Calculated properties

Crystal & Symmetry & Method & Zero point swelling [% of volume] & Volume at 300 K [Å³/atom] & Density at 300 K [g/cm³] & Static bulk modulus [GPa] & Bulk modulus at 0 K [GPa] & Bulk modulus at 300 K [GPa] & experiment \\
\hline
AlCo$_{2}$Si$_{2}$ & P$\bar{3}$m1 & r2SCAN & 0.65 & 12.17 & 5.49 & 194 & 189 & 186 & - \\
InTi$_{2}$N MAX phase & - & r2SCAN & 0.62 & 14.46 & 6.45 & 149 & 144 & 140 & density 6.54 g/cm³ (theoretical density from lattice parameters) \\
B20 FeSi & - & r2SCAN & 0.64 & 11.09 & 6.28 & 192 & 187 & 184 & density 6.1 g/cm³, bulk modulus 172 GPa (B20, powder, X-ray diffraction in multianvil apparatus) \\
Sr4IrO6 & R-3c & r2SCAN & 0.70 & 15.02 & 6.42 & 106 & 103 & 100 & volume 14.79 Å³/atom (diffraction) \\
BaPd5 & P6/mmm & r2SCAN & 0.35 & 19.57 & 9.47 & 109 & 107 & 103 & density 9.66 g/cm³ (CaCu5 type, X-ray density, X-ray powder diffraction) \\
Ta3W & Immm & r2SCAN & 0.17 & 17.53 & 17.21 & 225 & 223 & 221 & - \\
ScGe & Cmcm & r2SCAN & 0.50 & 19.28 & 5.06 & 97 & 95 & 93 & - \\
Zr$_{2}$Si & I4/mcm & r2SCAN & 0.37 & 19.55 & 5.96 & 131 & 129 & 128 & volume 19.39 Å³/atom (diffraction), density 5.99 g/cm³ (tetragonal, theoretical density) \\
CaRuO3 & Pnma & r2SCAN & 0.81 & 11.47 & 5.48 & 193 & 187 & 185 & volume 11.29 Å³/atom (diffraction) \\
CuTiSi & Pnma & r2SCAN & 0.58 & 13.74 & 5.62 & 160 & 157 & 153 & - \\
Sn$_{3}$PdSr & I4mm & r2SCAN & 0.36 & 26.71 & 6.84 & 63 & 62 & 60 & volume 25.77 Å³/atom (diffraction) \\
L12 Al$_{3}$Ti & - & r2SCAN & 0.70 & 15.68 & 3.41 & 116 & 113 & 111 & Al3Ti (I4/mmm): density 3.4 g/cm³, bulk modulus 97 GPa (ultrasonic pulse echo) \\
Sc$_{5}$Ge$_{3}$ & P6$_{3}$/mcm & r2SCAN & 0.45 & 20.34 & 4.52 & 88 & 87 & 85 & - \\
Sn3Ge & P-4m2 & r2SCAN & 0.30 & 32.27 & 5.52 & 48 & 47 & 46 & - \\
Ti$_{8}$ON$_{7}$ & Fm$\bar{3}$m & r2SCAN & 0.72 & 9.63 & 5.35 & 282 & 275 & 272 & - \\
full-Heusler MnCo$_{2}$Ge & - & r2SCAN & 0.51 & 11.61 & 8.78 & 210 & 205 & 200 & - \\